| crystal | symmetry | case | method | remark | calculated bandgap energy [eV] | measured |
|---|---|---|---|---|---|---|
| Ba2Ni | P63mc | - | r2SCAN+rVV10 | - | 0.00 | - |
| Mg3IrO6 | R-3 | - | r²SCAN | - | 0.79 | - |
| LuV0.5P0.5O4 | I41/amd | random mixed crystal | HSE06 | - | 4.77 | - |
| wurtzite cadmium telluride | - | - | r2SCAN+rVV10 | - | 1.23 | CdTe (P63mc): band gap 1.47 eV (film, UV-Vis absorption) |
| Ta1.5Ru0.5O5 | C2/c | random alloy | HSE06 | - | 2.20 | - |
| CuIn0.625B0.375S2 | I-42d | random mixed crystal | HSE06 | - | 1.85 | - |
| MoSe1.273Te0.727 | R3m | random mixed crystal | HSE06 | - | 1.38 | - |
| Cd0.938Sn0.062S | P63mc | random alloy | HSE06 | - | 1.32 | - |
| La0.5Bi0.5VO4 | I41/amd | random mixed crystal | HSE06 | - | 4.40 | - |
| AgIn0.233Sc0.767O2 | R-3m | random mixed crystal | HSE06 | - | 3.11 | - |
| LaCu0.75Ga0.25O3 | R-3c | random alloy | HSE06 | - | 1.79 | - |
| Sn0.25Pt0.75O2 | P42/mnm | random alloy | HSE06 | The cell didn't keep the structure that is given, since the atoms of one kind of site moved 0.23 Å together, so its values are those of a distorted form | 2.03 | - |
| Ba3Bi0.5Sb0.5N | P63/mmc | random mixed crystal | HSE06 | - | 1.42 | - |
| In0.75Sc0.25N | P63mc | random mixed crystal | HSE06 | - | 1.78 | - |
| CaCr0.5Al1.5O4 | Pnma | random mixed crystal | HSE06 | - | 4.93 | - |
| BaSrSiO4 | Pnma | random mixed crystal | HSE06 | The cell didn't keep the structure that is given, since the atoms of one kind of site moved 0.28 Å together, so its values are those of a distorted form | 6.33 | - |
| Ca0.75Cr0.25O | Fm-3m | random mixed crystal | HSE06 | - | 2.56 | - |
| β-germanium nitride | P63/m | - | r²SCAN | - | 2.67 | - |
| Cu2Cd0.25Mn0.75SiS4 | Pmn21 | random alloy | HSE06 | - | 2.77 | - |
| In0.208La1.792O3 | Ia-3 | random mixed crystal | HSE06 | - | 4.52 | - |
| BeGaI3 | Ama2 | - | r2SCAN+rVV10 | - | 3.09 | - |
| Ta2.625Ru0.375N5 | Cmcm | random mixed crystal | HSE06 | - | 1.02 | - |
| Zr0.9Hf0.1O2 | P21/c | random mixed crystal | HSE06 | - | 5.23 | - |
| CuAlS0.214Se1.786 | I-42d | random alloy | HSE06 | - | 2.36 | - |
| Ni0.375Mg0.625WO4 | P2/c | random alloy | HSE06 | - | 4.35 | - |
| Li0.75Ag0.25TaO3 | R3c | random mixed crystal | HSE06 | - | 4.00 | - |
| Ba2Sc2P2O | I4/mmm | - | r2SCAN+rVV10 | - | 0.00 | - |
| ZnSn0.25Si0.75P2 | I-42d | random mixed crystal | HSE06 | - | 1.98 | - |
| Te0.938Se0.062O3 | R-3c | random mixed crystal | HSE06 | - | 2.80 | - |
| In2O2.812Se0.188 | Ia-3 | random alloy | HSE06 | - | 1.76 | - |
| Sr4Hf1.429Ti1.571O10 | I4/mmm | random alloy | HSE06 | - | 3.95 | - |
| titanite-type CaGe2O5 | C2/c | - | r²SCAN | - | 3.47 | - |